When GeSi3 [Pmmn, #59] (under biaxial strain of +3% in the (001) plane, other dimensions fixed) is calculated with MN12-SX, the theoretical minimum direct band gap is 1.029 eV.
We ran v2-sregTM on K2NaLiSSe [Pmm2] (-0.5% biaxial strain in the (100) plane) and found that its theoretical minimum direct band gap is 2.720 eV.
When HfZr2TiO8 [Cmmm, #65] is calculated with DFT-LDA, the theoretical minimum direct band gap is 2.657 eV.
When LiYS2 [I-42d, #122] is calculated with HISS, the theoretical minimum direct band gap is 4.596 eV.
When CdSiN2 [I-42d, #122] (5 GPa) is calculated with HSE06 hybrid DFT, the theoretical minimum direct band gap is 3.740 eV.
When NaAlAsH [P63mc, #186] (ε_[11-20] = +1%, uniaxial) is calculated with HSE06 hybrid DFT, the theoretical minimum direct band gap is 3.317 eV.
When CsAuS [Cmcm, #63] is calculated with HSE06 hybrid DFT, the theoretical minimum direct band gap is 2.871 eV.
When GaAlBP3 [Imm2, #44] is calculated with HSE06 hybrid DFT, the theoretical minimum direct band gap is 1.553 eV.
When Sr2HfS4 [Pbam, #55] (+1% strain along [010], no Poisson relaxation) is calculated with GW (G₀W₀@HSE06), the theoretical minimum direct band gap is 2.986 eV.
When Ga2CS [I-42d, #122] (under biaxial strain of -3.6% in the (100) plane, other dimensions fixed) is calculated with HSEsol, the theoretical minimum direct band gap is 2.180 eV.
When Li3TaTe4 [P-43m] is calculated with DFT-LDA, the theoretical minimum direct band gap is 2.007 eV.
We ran B3LYP+SOC on LuIrF6 [R-3, #148] and found that its theoretical minimum direct band gap is 4.355 eV.
We ran HSE06 hybrid DFT on GeSn3S7Se [P3m1, #156] and found that its theoretical minimum direct band gap is 1.394 eV and its harmonic mean of the directional hole effective masses is 0.478 m0.
When tetragonal BaO2 [I4/mmm, #139] is calculated with HSE06 hybrid DFT, the theoretical minimum direct band gap is 3.747 eV.
When K3SbSe3 [R3m] is calculated with HISS, the theoretical minimum direct band gap is 3.187 eV.
When CaSn2S3 [P-3m1, #164] (cell parameters taken from CaSn2Se3) is calculated with HSE06 hybrid DFT, the theoretical minimum direct band gap is 1.186 eV.
We ran HSE06 hybrid DFT on BeO [I4/m, #87] (under biaxial strain of +4.5% in the (001) plane) and found that its theoretical minimum direct band gap is 7.679 eV. When unstrained BeO (P63mc) is measured, the band gap is 10.6 eV.
When InGaBP3 [P3m1] (-2% uniaxial strain along [0001]) is calculated with WC, the theoretical minimum direct band gap is 0.159 eV.
When MgPb2SnS4 [C2/m, #12] (cell parameters taken from MgPb2SnSe4) is calculated with HSE06 hybrid DFT, the theoretical minimum direct band gap is 1.490 eV.
We ran r2SCAN0 on SrCa4CdSe6 [C2/m, #12] (under biaxial strain of -3.6% in the (010) plane, other dimensions fixed) and found that its theoretical minimum direct band gap is 4.153 eV.
When Pb4CdSTe4 [R-3m, #166] (6 GPa) is calculated with SG4 (remark: doubtful: the gap is so narrow that the bands may be crossed or inverted), the theoretical minimum direct band gap is 0.342 eV.
We ran evGW0@PBEsol on NaBrF2 [P63/mmc] (at 8 GPa) and found that its theoretical minimum direct band gap is 4.766 eV.
When SrCaPBr [R3m] (on the lattice of SrCaAsBr) is calculated with SCAN, the theoretical minimum direct band gap is 2.204 eV.
When wurtzite BN (ε_[11-20] = -3%, uniaxial) is calculated with rSCAN, the theoretical minimum direct band gap is 8.672 eV. Measurements on BN (hexagonal (h-BN), P63/mmc) find a smallest direct gap of 6.45 eV (film, doped, 300 K, photocurrent excitation spectroscopy).